Simulation summary

formula & space group & case & theory & remark & result & experimental value \\
\hline
Ga2NAs & Pmn21 & - & r²SCAN & - & lattice parameter a 3.591 Å; lattice parameter b 7.314 Å; lattice constant c 4.969 Å; density 5.811 g/cm³; nearest-neighbor distance averaged over all atoms 2.072 Å; shortest interatomic contact 1.966 Å & - \\
In2SeS & P3m1 & - & LDA & doubtful: the gap is so narrow that the bands may be inverted & directionally averaged hole effective mass (harmonic mean) 0.087 mₑ & - \\
Fe & Fm-3m & (0 0 1) face, 11.9 Å film & GGA-PBE & doubtful & work function φ 4.93 eV & Fe (Im-3m): work function 4.4 eV ((001) face, approximate value) \\
α-ZrNI & - & 2D sheet, 1 layer & LDA & - & cleavage energy 0.22 J/m^2 & - \\
Ti5C2N3 & Immm & (0 1 0) face, 4.3 Å film & GGA-PBE & - & work function φ 3.09 eV & - \\
wurtzite AlAs & P63mc & (10-10) face, 13.9 Å film & HSE06@PBE & - & calculated electronic band gap 2.14 eV & bulk AlAs (F-43m): band gap 2.16 eV \\
NaCl-type SrS & - & (0 0 1) face, 17.9 Å film & r²SCAN & doubtful: it includes the strain energy of another functional's geometry & surface energy per unit area 0.45 J/m^2 & - \\
NaCoOTe & R3m & (11-20) face, 9.8 Å film & r²SCAN & doubtful: the cells may differ in a second way, such as a distortion that only some of them made, so their differences needn't come from the stated change & electron affinity (EA) 3.86 eV & - \\
InGaS2 & R3m & - & LDA & - & directionally averaged hole effective mass (harmonic mean) 0.255 mₑ & - \\
GaIn3O6 & R3 & Ge(Ga), 1 in 4 & GGA-PBEsol & - & lattice parameter a 5.405 Å; lattice constant c 14.26 Å; mean dopant-site bond length (CN = 6) 1.955 Å; atomic volume change ΔΩ/Ω_0 0.695 % & - \\
Zn2SO & P4/mmm & - & HSE & - & calculated electronic band gap 0.96 eV & ZnO0.5S0.5 (alloy): band gap 2.6 eV (film) \\
Cs3LaLu2S6 & C2/m & - & HSE & - & calculated electronic band gap 3.09 eV & - \\
In2GaAl3N6 & Cm & - & GGA-PBEsol & - & lattice parameter a 12.02 Å; lattice parameter b 3.246 Å; lattice constant c 7.715 Å & - \\
InCl & Cmcm & S(Cl), 1 in 12 & r²SCAN & - & lattice parameter a 4.363 Å; lattice parameter b 12.02 Å; lattice constant c 4.248 Å; mean dopant-site bond length (CN = 5) 2.820 Å; atomic volume change ΔΩ/Ω_0 -5.278 % & - \\
Sc2InAlN4 & Cm & - & GGA-PBE & - & G_VRH 122.1 GPa; E_VRH 302.6 GPa; isotropic Poisson ratio (VRH) 0.239 & - \\
2H-ZnS & - & (10-10) face, 6.6 Å film & GGA-PBEsol & - & calculated E_g (direct) 2.368 eV & bulk ZnS (2H, P63mc): band gap 3.91 eV (2 K, gap at Gamma) \\